Simulation summary

| compound | space group | experiment | method | mean atomic volume [Å3/atom] |
|---|---|---|---|---|
| Ti3Ag | Pm-3n, #223 | Ti3Ag (P4/mmm): volume = 17.31 Å³/atom (diffraction) | PET-OMat-S (machine-learned potential) | 17.0 |